Calculated properties

According to HSE06, KLaTi2O6 (space group Pmm2) (on the lattice of KLaHf2O6) has a calculated band gap of 3.71 eV. At the PBEsol level, ordered Hf0.5Zr0.5Si (space group P21/c, #14) (+1.5% uniaxial strain along [001]) shows a d_max from Hf to its first coordination shell of 2.887 angstrom and an avg. transverse strain ε_T of -0.393 %. According to PBE+U, Ag5HgVO6 (space group P-31c, #163) has a unit-cell edge length a of 5.911 angstrom and a lattice constant c of 12.31 angstrom. At the PBEsol level, rutile nickel(II) fluoride (space group P42/mnm, #136) (remark: not the ground state; doubtful) shows an elastic constant C11 of 38.84 GPa, an elastic constant C12 of 220.3 GPa, an elastic constant C13 of 101.2 GPa, an elastic constant C33 of 226.8 GPa, an elastic constant C44 of 42.61 GPa and a highest spin magnetic moment among all atomic sites of 1.699 μ_B. In experiments on it, the C11 is 145 GPa (300 K, ultrasonic pulse superposition), the C12 is 110.4 GPa (300 K, ultrasonic pulse superposition), the C13 is 90.9 GPa (300 K, ultrasonic pulse superposition), the C33 is 220.8 GPa (300 K, ultrasonic pulse superposition), the C44 is 46.5 GPa (300 K, ultrasonic pulse superposition) and the ordered moment is 1.96 μB (rutile with small orthorhombic distortion below TN, single crystal, for Ni, 10 K, high-energy nonresonant magnetic x-ray diffraction). According to PBE, Mg4SnN4 (space group P-43m, #215) has a V/N of 13.4 Å3/atom. According to Stillinger-Weber (force field), Zn3CdS2SeTe (space group Cm) (+1.5% biaxial strain in the (001) plane, other dimensions held) has a total energy per atom referenced to zero strain of 5.784 meV per atom and a mean biaxial stress (tension positive) of 2.504 GPa. At the PBEsol level, NiCu2 (space group Immm) shows an average Fermi velocity of 4.692 10⁵ m/s. At the PBE level, ordered GaTe0.5S0.5 (space group Ima2, #46) (+0.75% biaxial strain in the (001) plane) shows a d_max from S to its first coordination shell of 2.338 angstrom and a strain along the (001) plane normal of -1.388 %. According to AM05, RuCrCN (space group P63mc, #186) (at 7.5 GPa) has a DOS near E_F (about ±0.2 eV) of 0.637 states/eV per atom. According to PBE, cubic BaZrO3 (space group Pm-3m) (+3% biaxial strain in the (001) plane) (remark: doubtful) has a hole effective mass (harmonic mean over directions) of 1.287 m₀. At the PBEsol level, FeCoO2 (space group P2/m, #10) (-0.75% biaxial strain in the (100) plane) shows a highest spin magnetic moment among all atomic sites of 3.422 μ_B, a total energy per atom referenced to zero strain of 0.959 meV per atom and a mean biaxial stress (tension positive) of -2.083 GPa. According to PBEsol, Ti3Cu3Ga2B (space group Amm2, #38) has a DOS near E_F (about ±0.2 eV) of 0.691 states/eV per atom. According to PBEsol, Zr4Cr3N7 (space group C2/m, #12) (-3% uniaxial strain along [100], other dimensions held) has a magnetic moment per atom of 0.49 μB/atom. At the LDA level, CoNiCu (space group P3m1, #156) (+1.5% biaxial strain in the (10-10) plane) shows a magnetic moment per atom of 0.66 μB/atom. According to PBEsol, SnMoSe4 (space group P2/m) has a DOS near E_F (about ±0.2 eV) of 0.557 states/eV per atom. According to r2SCAN, SnSi3Ge4 (space group P-4m2) (+0.8% uniaxial strain along [001]) has a hole effective mass (harmonic mean over directions) of 0.122 m₀, a total energy per atom referenced to zero strain of 0.487 meV per atom and a σ (uniaxial, tension positive) of 0.852 GPa. At the LDA level, KLuS2 (space group R-3m) shows a calculated direct band gap of 2.971 eV. According to GFN1-xTB (tight binding), NbMo3S7Se (space group Pm, #6) (+1.5% biaxial strain in the (001) plane) (remark: doubtful: it relaxed to a cell whose proportions differ from the given one's by over 8%) has a DOS near E_F (about ±0.4 eV) of 0.429 states/eV per atom, a total energy per atom referenced to zero strain of 4.358 meV per atom and a mean biaxial stress (tension positive) of 2.389 GPa. According to mBJ, germanium(IV) nitride (space group I-43d, #220) has a calculated band gap of 3.31 eV. At the PET-OMAD-S+D3(BJ) (machine-learned potential) level, AgInPCl (space group P3m1) shows a heat of formation of -0.26 eV/atom. According to MACE-MPA-0 (machine-learned potential), MoWO5 (space group I4mm, #107) (at 8 GPa) (remark: doubtful: it relaxed to a cell whose proportions differ from the given one's by over 8%) has a V/N of 16.6 Å3/atom. At the PBE level, VAlO3 (space group R32, #155) shows a DOS near E_F (about ±0.2 eV) of 0.505 states/eV per atom, a degree of spin polarisation around E_F of 100 % and a highest spin magnetic moment among all atomic sites of 1.639 μ_B. At the PBEsol level, CoFe (space group Cmmm, #65) shows a magnetic moment per atom of 2.14 μB/atom. Experimentally, CoFe (CuZn type, Pm-3m) has a saturation moment per atom of 2.35 μB (0 K, ordered state). According to revPBE, GaVC2 (space group P63mc) has a V/N of 12.6 Å3/atom.